Sr2PbO4 (#55) | DD-r²SCANH with spin-orbit coupling | theoretical band-gap energy 3.45 eV; vs lab value: optical gap 1.75 eV (roughly, at room temperature, by diffuse reflectance, on a powder)